Simulation summary

According to MS-B86bl, A15 Cr3Pt (Pm-3n) has a volume of 12.3 Å³ per atom. Measurements on Cr3Pt (Pm-3n) find a volume of 13.08 Å³/atom (diffraction). According to MACE-MPA-0 (machine-learned potential), orthorhombic AlPt2Sc3 (Immm) has a volume of 19.2 Å³ per atom. At the r2SCAN+rVV10 level, orthorhombic zinc orthosilicate (Pbam) shows a volume of 9.0 Å³ per atom. Experimentally, Zn2SiO4 (R-3) has a volume of 12.46 Å³/atom (diffraction). According to PBEsol, monoclinic ZnMg2O3 (Cc) ((001)-plane biaxial strain: +1.2%) has a volume of 12.1 Å³ per atom. At the Hartree-Fock level, rhombohedral Pt2RbSe3 (R-3m) (remark: doubtful: it relaxed to a cell whose proportions differ from the given one's by over 8%) shows a volume of 29.6 Å³ per atom. According to r2SCAN+D3(BJ)-ATM, monoclinic aluminium orthophosphate (P2_1) ((001)-plane biaxial strain: +1.2%) has a volume of 15.1 Å³ per atom. Measurements on unstrained AlPO4 (P3121) find a volume of 12.89 Å³/atom (diffraction). According to LDA, WAgNi4 (F-43m) has a volume of 11.6 Å³ per atom. According to HSE06, rhombohedral SnCd4Se2Te3 (R3m) has a volume of 26.6 Å³ per atom. According to r²SCAN, ThCr2Si2-type Ni2LaAs2 ((001)-plane biaxial strain: +1.5%) has a volume of 17.4 Å³ per atom. According to HSE06, trigonal Zn3Cd3SeTe5 (P3m1) has a volume of 31.1 Å³ per atom. At the PBEsol level, zinc-blende aluminum monophosphide (F-43m) shows a volume of 20.5 Å³ per atom. According to SevenNet-l3i5 (machine-learned potential), monoclinic CdZnHgMgTe4 (Cm) ((010)-plane biaxial strain: -1%) has a volume of 34.1 Å³ per atom. According to SCAN, cubic dicobalt silicide (Fm-3m) has a volume of 11.6 Å³ per atom. As measured, Co2Si (Pnma) has a volume of 10.89 Å³/atom (diffraction). According to MS1, rhombohedral ordered Sn0.375Si0.625 (R3m) (at a pressure of 8 GPa) has a volume of 23.2 Å³ per atom. According to mBEEF, orthorhombic GePtO4 (Cmmm) has a volume of 10.1 Å³ per atom. According to PET-OMat-S (machine-learned potential), triclinic Sn2BeMgP2As2 (P1) ((001)-plane biaxial strain: +3%) has a volume of 24.8 Å³ per atom. At the LDA level, monoclinic Na4H2O2BrCl (Pm) shows a volume of 14.6 Å³ per atom. At the LDA level, AlTlBiAsTe4 (P2/m) shows a volume of 28.8 Å³ per atom. According to HSE06, NiAlGe (F-43m) (at 8 GPa) has a volume of 13.8 Å³ per atom. At the HSE06 level, monoclinic Al3Zn (C2/m) shows a volume of 16.1 Å³ per atom. At the r2SCAN+SOC level, cubic copper selenophosphate (P-43m) shows a volume of 20.5 Å³ per atom. In experiments on Cu3PSe4 (Pmn21), the volume is 20.45 Å³/atom (diffraction). According to rigid-ion Morse (force field), K2NiF4-type ZrBa2O4 has a volume of 17.0 Å³ per atom. Experimentally, it has a volume of 17.16 Å³/atom (diffraction). At the HSE06 level, tetragonal ZnFr2F5 (P4/mmm) (uniaxial strain ∥ [110]: -2%) shows a volume of 23.1 Å³ per atom. At the r²SCAN level, CuAl3P2Se2 (P-4m2) shows a volume of 21.0 Å³ per atom.